DFT results

formula; symmetry; system; theory; remark; result; observed
GdSb17As6TeS35; P1; -; r2SCAN+rVV10; -; "theoretical density 4.46 g/cm3; energy relative to the most stable decomposition products 21 meV/atom; cohesive energy per atom 3.35 eV atom⁻¹"; -
Mn5AlB6; Pmmm; -; r2SCAN; -; "largest local moment 2.60 μ_B; energy change from FM to the most stable non-FM ordering -36 meV per magnetic atom"; -
K3 Mo1 O5; P6₃mc; -; r2SCAN+U; -; "rigidity modulus 14 GPa; Young's modulus 35 GPa"; -
(100) Ho1 In1 Ni4 surface; F4̄3m; -; RPBE; on (100), N next to Ho, H to Ho and Ni; "RPBE activation energy for NH₃ dissociation from the gas phase 0.08 eV; dissociation barrier of adsorbed NH₃ (RPBE) 0.84 eV; RPBE energy of the NH₃ dissociation transition state relative to the gas-phase molecule and clean surface 0.08 eV"; -
RuIr2Zn9; P63/mmc; (0001) surface; r2SCAN; -; energy of hydrogen adsorption with the regularized-restored SCAN (r²SCAN) functional -0.57 eV; -
Ga3 Sc1; I4/mmm; -; a learned potential, on a structure that the potential relaxed and DFT didn't; -; "volume after relaxation with a machine-learning interatomic potential instead of DFT 17.40 A^3/atom; energy of formation ΔE_f from a machine-learned interatomic potential at the geometry optimized with that potential rather than DFT -0.465 eV atom⁻¹; energy relative to competing phases from a machine-learning potential, on a geometry optimized with the potential but not with DFT 59 meV/atom"; Ga3 Sc1 (Pm-3m): volume = 17.17 Å³/atom (diffraction)
ordered W₀.₅Mo₀.₅; Cmmm; -; r2SCAN; -; E_f 0.00 eV atom⁻¹; -
L21 Ni₂ZnGe; -; spin polarisation off; r2SCAN; -; E_f -0.21 eV atom⁻¹; -
Al2 Bi1 F3 O3; P31m; -; r2SCAN+D4; -; "rigidity modulus 46 GPa; Young's modulus 116 GPa"; -
(100) Ni1 O7 P2 Sr1 surface; P2₁/c; -; r2SCAN+U; -; "ΔE_ads(H₂O) at a metal/metalloid cation site -0.98 eV; ΔE_ads(CO) at a metal/metalloid cation site -0.54 eV; ΔΔE_ads(CO − H₂O) at a metal/metalloid ion site 0.44 eV"; -
C2 Co1 Sc1; Amm2; -; r2SCAN; -; E_f -0.35 eV atom⁻¹; -
Mg1 Ni2 O3; Immm; -; r2SCAN+U; -; "degree of elongation of the equilibrium particle shape 1.01; Wulff shape flatness 1.01; relative area of the most exposed facet family in the Wulff construction 67 %; mean surface energy of the equilibrium morphology 1.12 J m-2; E_form (5 nm NP) -1.752 eV atom⁻¹; particle sphericity from the Wulff construction 0.81"; -
chalcopyrite-type ZnSiP₂; -; -; HSE06; -; E_f -0.39 eV atom⁻¹; formation enthalpy = -123.9 kJ/mol
Mo1 O3 Y1; Pnma; -; r2SCAN+U+rVV10; -; "degree of elongation of the equilibrium particle shape 1.01; Wulff shape flatness 1.03; relative area of the most exposed facet family in the Wulff construction 50 %; mean surface energy of the equilibrium morphology 1.90 J m-2; E_form (5 nm NP) -2.800 eV atom⁻¹; particle sphericity from the Wulff construction 0.95"; -
HgCrMo6Si14N28; P-6; -; r2SCAN; -; E_f -1.04 eV atom⁻¹; -
LiBa2HgPSF2; P2221; (120) surface; r2SCAN; -; E_surf 0.52 J m-2; -
Cu3 Ir1; Pmmn; -; r2SCAN; -; E_f 0.06 eV atom⁻¹; -
Ca4 Se5 Sn1; I4/m; -; r2SCAN+rVV10; -; "rigidity modulus 34 GPa; Young's modulus 84 GPa"; -
Cu1 O3 Ta1; C2/m; -; r2SCAN; -; "theoretical density 7.07 g/cm3; energy relative to the most stable decomposition products 42 meV/atom; cohesive energy per atom 6.35 eV atom⁻¹"; -
CsCuNpS3; Cmcm; -; r2SCAN; the magnetic order is undecided; magnetic moment per atom 0.50 μB per atom; -
N1 Ni2 Ta3 W1; P4mm; -; r2SCAN; -; "theoretical density 14.93 g/cm3; energy relative to the most stable decomposition products 242 meV/atom; cohesive energy per atom 6.94 eV atom⁻¹; N(E_F) 0.59 per eV per atom"; -
Si2 Y3; R3̄; -; r2SCAN; -; "rigidity modulus 42 GPa; Young's modulus 104 GPa"; -
Ac4 Fe1 Ga3 O12; R3̄c; -; r2SCAN+U; -; E_f -3.00 eV atom⁻¹; -
RuOF2; P6/mmm; -; r2SCAN; -; "rigidity modulus 33 GPa; Young's modulus 80 GPa"; -
(210) Ba3 O12 Sc2 Te2 surface; P4₂/mcm; -; r2SCAN; -; E_surf 1.17 J m-2; -
Pt1 Te2; Pnnm; -; r2SCAN; -; E_f -0.24 eV atom⁻¹; Pt1 Te2 (P-3m1): formation enthalpy = -14 kcal/mol, or -0.202 eV/atom (298 K)
(310) Mg3 Ni2 surface; P4₂/mnm; spin polarisation off; r2SCAN; -; electron work function 3.83 eV; -
Au3 Pb7 Pt7 Sc3 Sn3 Th7; R3m; -; HSE06 with spin-orbit coupling; -; computed VBM–CBM gap 0.44 eV; -
perovskite CdTiO₃; Pnma; -; r2SCAN; -; "theoretical density 6.30 g/cm3; energy relative to the most stable decomposition products 27 meV/atom; cohesive energy per atom 5.38 eV atom⁻¹"; density = 6.5 g/cm³ (orthorhombic, 298 K)
Ba6Bi3O2; I4/mmm; -; r2SCAN+rVV10; -; E_f -1.77 eV atom⁻¹; -
(001) Cs1 S12 Se4 Zr18 surface; Cmmm; -; r2SCAN; -; E_surf 0.25 J m-2; -
Mg2BeO3; C2/c; -; HSE06; -; computed VBM–CBM gap 5.79 eV; -